{"compound": "B2 rhodium aluminide", "system": "at p = 6 GPa", "method": "PET-OMAD-S (machine-learned potential)", "V/N [Å³/atom]": 12.7}
{"compound": "hexagonal cadmium monosulfide", "method": "PBEsol", "θ_D from elastic constants [K]": 217.8, "experiment": "Debye temperature = 219 K"}
{"compound": "L12 TiPd3", "space_group": "Pm-3m", "method": "PBE", "V/N [Å³/atom]": 15.1, "experiment": "volume = 13.94 Å³/atom (diffraction)"}
{"compound": "cubic Sc4Sb3P", "space_group": "Pm-3m", "method": "PBEsol", "bulk modulus B [GPa]": 78}